According to DFT (PBEsol), MnCoGe (space group P63/mmc, no. 194) has a DOS within ~0.4 eV of EF of 0.789 states/eV per atom, a DOS spin polarization near EF of -11.98 % and a maximum local spin moment of 2.502 μ_B. In experiments on it, the ordered moment is 2.4 μB (hexagonal Ni2In-type, for Mn, NMR).